{"formula": "SrZnPF", "sg": "P4/nmm", "case": "Ge substituting for P, 1 in 8", "xc": "GGA-PBEsol", "cell length a [Å]": 3.981, "c [Å]": 9.020, "average distance from the dopant site to its 4 nearest neighbors [Å]": 2.532, "relative change in mean atomic volume [%]": 0.923}
{"formula": "Ba3GeO5", "sg": "I4/mcm", "xc": "GGA-PBE", "cell length a [Å]": 7.410, "c [Å]": 11.75, "crystal density [g cm⁻³]": 5.814, "avg. NN distance rNN [Å]": 2.209, "average distance d_avg from Ge to the 4 nearest atoms [Å]": 1.784, "expt.": "Ba3GeO5 (tetragonal): density = 5.79 g/cm³"}
{"formula": "BiSc2N3", "sg": "Immm", "xc": "GGA-PBE", "cell length a [Å]": 3.306, "unit-cell edge length b [Å]": 4.805, "c [Å]": 10.13, "crystal density [g cm⁻³]": 7.032, "avg. NN distance rNN [Å]": 2.257, "minimum nearest-neighbour distance [Å]": 2.189}
{"formula": "ordered Ga0.5Al0.5As", "sg": "Pmn21", "xc": "GGA-PBE", "cell length a [Å]": 4.068, "unit-cell edge length b [Å]": 8.133, "c [Å]": 5.752}
{"formula": "monoclinic hafnium dioxide", "xc": "GGA-PBE", "cell length a [Å]": 5.167, "unit-cell edge length b [Å]": 5.218, "c [Å]": 5.343, "lattice parameter β (conventional cell) [°]": 99.73, "expt.": "a = 5.116, b = 5.172, c = 5.295 Å (on the paper's own axes)"}
{"formula": "θ-tantalum(III) nitride", "case": "point defect C_N, 1 in every 18 substituted", "xc": "r2SCAN meta-GGA", "cell length a [Å]": 2.943, "c [Å]": 2.883, "average distance from the dopant site to its 6 nearest neighbors [Å]": 2.223, "relative change in mean atomic volume [%]": 0.382}
{"formula": "NiCu", "sg": "P-6m2", "xc": "GGA-PBEsol", "cell length a [Å]": 2.465, "c [Å]": 4.094, "crystal density [g cm⁻³]": 9.427, "avg. NN distance rNN [Å]": 2.465, "minimum nearest-neighbour distance [Å]": 2.465}
{"formula": "chalcopyrite cadmium silicon diarsenide", "sg": "I-42d", "xc": "GGA-PBEsol", "cell length a [Å]": 5.875, "c [Å]": 10.96, "crystal density [g cm⁻³]": 5.096, "avg. NN distance rNN [Å]": 2.430, "average distance d_avg from Si to the 4 nearest atoms [Å]": 2.366, "expt.": "a = 5.884, c = 10.882 Å (chalcopyrite, 298 K), density = 5.12 g/cm³ (chalcopyrite, X-ray density, X-ray diffraction)"}
{"formula": "Ti3Ta3C4N2", "sg": "P4mm", "xc": "GGA-PBE", "cell length a [Å]": 3.110, "c [Å]": 13.13}
{"formula": "Cd3Be3S5Se", "sg": "P3m1", "xc": "r2SCAN meta-GGA", "cell length a [Å]": 3.804, "c [Å]": 19.28}
{"formula": "MoAsBr", "sg": "R3m", "xc": "PBE+D3(BJ)", "cell length a [Å]": 3.260, "c [Å]": 19.31, "crystal density [g cm⁻³]": 7.029, "avg. NN distance rNN [Å]": 2.566, "mean interlayer spacing ⟨d⟩ [Å]": 6.437}
{"formula": "beta-InSe", "sg": "P63/mmc", "xc": "PBE+D3(BJ)", "cell length a [Å]": 4.028, "c [Å]": 16.73, "crystal density [g cm⁻³]": 5.475, "avg. NN distance rNN [Å]": 2.658, "mean interlayer spacing ⟨d⟩ [Å]": 8.367, "expt.": "a = 4, c = 16.62 Å (β, exfoliated flakes, X-ray diffraction), density = 5.55 g/cm³ (hexagonal)"}
{"formula": "Al3P2As", "sg": "I-4m2", "xc": "DFT-LDA", "cell length a [Å]": 3.891, "c [Å]": 16.50}
{"formula": "NaH2As3O9", "sg": "P-1", "xc": "GGA-PBEsol", "cell length a [Å]": 7.248, "unit-cell edge length b [Å]": 7.563, "c [Å]": 7.947, "expt.": "a = 7.167, b = 7.575, c = 7.85 Å (diffraction structure determination, on the paper's own axes)"}
{"formula": "ordered Ge0.125Si0.875", "sg": "P3m1", "case": "point defect Sn_Ge, 1 in every 4 substituted", "xc": "r2SCAN meta-GGA", "cell length a [Å]": 3.877, "c [Å]": 12.73, "average distance from the dopant site to its 4 nearest neighbors [Å]": 2.508, "relative change in mean atomic volume [%]": 1.609}
{"formula": "β-Si3N4", "sg": "P63/m", "case": "Al substituting for Si, 1 in 12", "xc": "GGA-PBEsol", "cell length a [Å]": 7.672, "c [Å]": 2.923, "average distance from the dopant site to its 4 nearest neighbors [Å]": 1.833, "relative change in mean atomic volume [%]": 1.614}
{"formula": "KSrCO3F", "sg": "P-6m2", "case": "point defect P_O, 1 in every 18 substituted", "xc": "GGA-PBEsol", "cell length a [Å]": 5.336, "c [Å]": 4.671, "mean dopant–nearest-neighbour distance [Å]": 1.764, "relative change in mean atomic volume [%]": 4.251}
{"formula": "Si3H", "case": "two-dimensional (2D) nanosheet", "xc": "GGA-PBEsol", "cell length a [Å]": 3.836, "vertical height h between the lowest and highest atoms [Å]": 10.07}
{"formula": "Hf2N2O", "sg": "C2/m", "xc": "GGA-PBEsol", "cell length a [Å]": 13.55, "unit-cell edge length b [Å]": 3.240, "c [Å]": 8.126, "crystal density [g cm⁻³]": 11.38, "avg. NN distance rNN [Å]": 2.116, "lattice parameter β (conventional cell) [°]": 100.3}
{"formula": "beta-silver monoiodide", "sg": "P63mc", "case": "point defect Te_I, 1 in every 18 substituted", "xc": "GGA-PBEsol", "cell length a [Å]": 4.542, "c [Å]": 7.456, "average distance from the dopant site to its 4 nearest neighbors [Å]": 2.659, "relative change in mean atomic volume [%]": -0.656}
{"formula": "Ti5CN4", "sg": "Immm", "xc": "GGA-PBE", "cell length a [Å]": 3.014, "unit-cell edge length b [Å]": 4.264, "c [Å]": 15.07, "crystal density [g cm⁻³]": 5.269, "avg. NN distance rNN [Å]": 2.123, "minimum nearest-neighbour distance [Å]": 2.120}
{"formula": "wolfram (W)", "case": "(110)-cut slab, ~11 Å thick", "xc": "GGA-PBE", "cell length a [Å]": 3.186, "unit-cell edge length b [Å]": 4.506, "avg. NN distance rNN [Å]": 2.704, "vertical height h between the lowest and highest atoms [Å]": 8.849}
{"formula": "Ga4AlP2As3", "sg": "Cm", "xc": "DFT-LDA", "cell length a [Å]": 6.779, "unit-cell edge length b [Å]": 3.916, "c [Å]": 16.12}
{"formula": "tetragonal thallium indium selenide", "xc": "GGA-PBEsol", "cell length a [Å]": 7.967, "c [Å]": 6.798, "crystal density [g cm⁻³]": 7.346, "avg. NN distance rNN [Å]": 2.811, "average distance d_avg from In to the 4 nearest atoms [Å]": 2.617, "expt.": "a = 8.075 Å, density = 7.18 g/cm³ (tetragonal, single crystal, 293 K)"}
{"formula": "Ni20B6Sn3", "sg": "Fm-3m", "case": "point defect Mn_Ni (3-fold site), 1 in every 20 substituted", "xc": "r2SCAN meta-GGA", "cell length a [Å]": 10.63, "average distance from the dopant site to its 3 nearest neighbors [Å]": 2.193, "relative change in mean atomic volume [%]": 1.288}
{"formula": "sodium metaniobate (NaNbO3)", "sg": "R3c", "xc": "r2SCAN meta-GGA", "cell length a [Å]": 5.487, "c [Å]": 13.77, "crystal density [g cm⁻³]": 4.547, "avg. NN distance rNN [Å]": 1.987, "minimum nearest-neighbour distance [Å]": 1.886, "expt.": "a = 5.486, c = 13.73 Å (84 K, diffraction); NaNbO3 (lueshite, Pbcm): density = 4.575 g/cm³ (X-ray density)"}
{"formula": "ordered Hg0.5Zn0.5Se", "sg": "P63mc", "xc": "GGA-PBE", "cell length a [Å]": 4.221, "c [Å]": 13.99, "crystal density [g cm⁻³]": 6.522, "avg. NN distance rNN [Å]": 2.545, "minimum nearest-neighbour distance [Å]": 2.479}
{"formula": "BaTiO3", "sg": "Amm2", "case": "under -1.6% of biaxial strain in the (001) plane", "xc": "GGA-PBEsol", "cell length a [Å]": 3.898, "unit-cell edge length b [Å]": 5.593, "c [Å]": 5.743, "expt.": "BaTiO3 (Amm2): a = 3.983, b = 5.675, c = 5.692 Å (neutron diffraction, on the paper's own axes)"}
{"formula": "CaAl2Si2", "sg": "P-3m1", "case": "point defect Ga_Al, 16.7% Ga-doped", "xc": "GGA-PBEsol", "cell length a [Å]": 4.125, "c [Å]": 6.987, "average distance from the dopant site to its 4 nearest neighbors [Å]": 2.518, "relative change in mean atomic volume [%]": -0.199}
{"formula": "InAl2P3", "sg": "P3m1", "case": "point defect Pb_Al (site 2 of 2), 1 in every 8 substituted", "xc": "GGA-PBEsol", "cell length a [Å]": 4.011, "c [Å]": 9.782, "average distance from the dopant site to its 4 nearest neighbors [Å]": 2.673, "relative change in mean atomic volume [%]": 3.131}
{"formula": "TaMoSe4", "case": "two-dimensional (2D) nanosheet", "xc": "GGA-PBE", "cell length a [Å]": 3.406, "unit-cell edge length b [Å]": 5.905, "vertical height h between the lowest and highest atoms [Å]": 3.352}
{"formula": "Mg2SnSiN4", "sg": "I-4", "case": "S substituting for N, 25% S", "xc": "GGA-PBEsol", "cell length a [Å]": 4.949, "c [Å]": 9.404, "mean dopant–nearest-neighbour distance [Å]": 2.297, "relative change in mean atomic volume [%]": 17.75}